Computed values

Crystal  Space group  System  experimental value  Theory  Remark  Result
Ga3Al4P7  Imm2  Sn-on-Al substitution (site 1 of 2), site fraction 1/8  -  DFT (r2SCAN)  -  unit cell dimension a 3.905 angstrom; unit-cell parameter b 27.21 angstrom; c-axis length 5.482 angstrom; average distance from the impurity site to the 4 nearest atoms 2.566 angstrom; volume change per atom 1.839 %
TaTi2Sn2Se10  P3m1  neutral Sn vacancy (site 1 of 2), 45-atom cell, from the pure elements  -  r2SCAN+D3(BJ)  -  E_f 4.4 eV
Tl4InBr5(100) slab  I4/m  15.5-Å-thick slab  -  hybrid DFT (HSE06)  -  computed direct band gap 2.727 eV
Hf2VN3  P-3m1  neutral N vacancy (next to 6 Hf), 24-atom cell, from the pure elements  -  hybrid DFT (HSE06)  doubtful: it includes the strain energy of another functional's geometry  E_f 0.2 eV
LaTiGe(100) slab  P4/nmm  10.3-Å-thick slab  -  hybrid DFT (HSE06)  -  magnetic moment per atom 0.3 μ_B/atom
fluorite calcium fluoride  -  Nb-on-Ca substitution, doped with 12.5% niobium  -  hybrid DFT (HSE06)  doubtful: the cell's symmetry or starting geometry may have kept it from a lower structure  computed electronic gap between occupied and empty levels 1.289 eV
Ti4MnCu  P4/mmm  neutral antisite Ti on the Cu sublattice, periodic cell with 24 atoms  -  DFT (r2SCAN)  -  spin polarization around the Fermi energy -21.60 %; highest spin magnetic moment among all atomic sites 1.463 μ_B
IrRhCoCu(11-20) slab  P3m1  7.9-Å-thick slab  -  optB88-vdW  -  computed bandgap 0.0 eV
Zr4V8W4C5N3  Fmm2  -  -  MACE-MPA-0 (machine-learned potential)  -  Hill-averaged shear modulus GH 97.20 GPa; VRH Young's modulus 251.8 GPa; highest Γ-point phonon frequency of the simulation cell 677.5 cm-1; mixing energy relative to ZrV2WN2 and ZrV2WC2 in the Pmma structure 28.97 meV per atom; νH 0.295; longitudinal acoustic velocity (polycrystalline average) 6.106 km/s
Cu4Zn4Al(100) slab  I4/mmm  7.8-Å-thick slab  -  DFT (r2SCAN)  -  mean NN distance 2.514 angstrom; film thickness (nucleus to nucleus) 6.520 angstrom; shortest interatomic distance 2.423 angstrom
HgSe (mercuric selenide)  Cmc2_1  -  HgSe (F-43m): bulk modulus = 50 GPa  DFT-PBEsol  -  bulk modulus B 51 GPa
SrLa2Cu6  -  (10-10) film, about 13 Å thick ({11-20} on the underlying hexagonal axes), with Li for the outermost Cu  -  WC  doubtful  WF 2.7 eV
In4Ga2AsSb5  P3m1  neutral antisite Ga on the Sb sublattice (site 4 of 5), 36 atoms per supercell, pure elements as reference  -  DFT-PBEsol  doubtful  E_f 1.1 eV
Sc8Te  P-62m  neutral Sc vacancy (13-fold site), periodic cell with 27 atoms  -  DFT (r2SCAN)  -  density of states within about 0.4 eV of the Fermi energy 1.149 states/eV per atom
CsHg2GaSe4(100) slab  I222  13.3-Å-thick slab  -  hybrid DFT (HSE06)  -  valence band maximum below the vacuum level 5.9 eV
Ag4CuIn(11-20) slab  P3m1  7.3-Å-thick slab  -  HSE12  -  computed bandgap 0.0 eV
MnNi2Zn(110) slab  Fm-3m  6.0-Å-thick slab  -  PBEsol+DMFT  -  largest local d moment surviving at long times in the paramagnet 3.782 μ_B; largest instantaneous d-shell magnetic moment 3.875 μ_B
Pb6Sn2Se7Te  Pm  neutral native Sn interstitial, 32 atoms per supercell, pure elements as reference  -  DFT (r2SCAN)  -  E_f 2.2 eV
scheelite-type strontium chromate(001) slab  -  9.2-Å-thick slab  bulk SrCrO4 (P21/c): band gap = 2.44 eV  hybrid DFT (HSE06)  -  computed bandgap 4.0 eV
InSnBi(11-20) slab  P3m1  3.4-Å-thick slab  -  SevenNet-l3i5 (machine-learned potential)  -  surface energy per unit area 0.3 J/m2
Ca2Li8AsP3  Pm  -  -  DFT (LDA)  doubtful: it includes the strain energy of another functional's geometry  formation energy per atom -0.9 eV/atom
In7As5Sb2  I-4m2  -  -  r2SCAN+rVV10  -  computed electronic gap between occupied and empty levels 0.000 eV
Ti3Co2Cu(110) slab  P4/mmm  4.2-Å-thick slab  -  DFT (LDA)  doubtful: it includes the strain energy of another functional's geometry  surface energy per unit area 2.2 J/m2
Ir2Si  Pnma  (001) surface, 3.8 Å film  -  hybrid DFT (HSE06)  doubtful  computed direct band gap 0.544 eV
Ga6NP3As2  Pm  Hg-on-Ga substitution (site 5 of 6), site fraction 1/12  -  MS0  doubtful: it includes the strain energy of another functional's geometry  substitution energy 1.3 eV
H4CuBO4Cl  P4/n  neutral Cu vacancy, 44-atom cell, from the pure elements  -  DFT-PBEsol  doubtful: the cell isn't fully relaxed  E_f 2.9 eV
CeAl  Cmcm  (110) surface, 14.4 Å film  -  DFT-PBEsol  -  WF 3.0 eV
YCu4Zn2  I4/mmm  (100) surface, 12.7 Å film  -  hybrid DFT (HSE06)  -  computed bandgap 0.0 eV
V5Co(010) slab  Cmmm  6.1-Å-thick slab  -  hybrid DFT (HSE06)  -  WF 5.0 eV
ZrTiZn4  F-43m  -  -  AM05  -  density of states within about 0.4 eV of the Fermi energy 0.814 states/eV per atom; spin polarization around the Fermi energy -14.64 %; highest spin magnetic moment among all atomic sites 1.051 μ_B
MgPd2Al2  P-1  -  -  rSCAN  -  density of states within about 0.4 eV of the Fermi energy 0.346 states/eV per atom
AuAgBiSe3  P2_1/m  neutral antisite Au on the Bi sublattice, periodic cell with 24 atoms  -  DFT-PBEsol  -  density of states within about 0.4 eV of the Fermi energy 0.419 states/eV per atom